compound  space group  method  bulk modulus B0 [GPa]  lab value
PtSi  Fm-3m  MACE-MPA-0 (machine-learned potential)  132  -
CoCu2Al  R-3m  PET-OMat-S (machine-learned potential)  139  -
LiLaPbP2  Pmmm  PET-OMat-S (machine-learned potential)  57  -
Al2AsSb  P3m1  LDA  64  -
ordered Al0.6Ga0.4P0.6Sb0.4  R3m  SevenNet-l3i5 (machine-learned potential)  63  -
CrVP2  Imm2  MACE-MPA-0 (machine-learned potential)  164  -
Li3SI  R3  r2SCAN+D4  28  -
SnSi4Ge5  I-4  PBEsol  75  -
V  Im-3m  LDA  208  bulk modulus = 162 GPa
ordered Cd0.5Zn0.5Te  P-4m2  PET-MAD-S 1.6 (machine-learned potential)  42  -
Sn2Si6C7Ge  P3m1  MACE-MPA-0 (machine-learned potential)  130  -
TaTiCo6  P-6m2  MACE-MPA-0 (machine-learned potential)  206  -
AlGa2P3  I-4m2  GFN1-xTB (tight binding)  69  -
CsSb2  Fd-3m  PBEsol  34  -
NiFeCo  I4mm  MACE-MPA-0 (machine-learned potential)  173  NiFeCo (alloy, Fm-3m): bulk modulus = 177 GPa (from single-crystal sound velocities)
ordered InTe0.5Se0.25S0.25  P3m1  PBE+D3(BJ)  27  -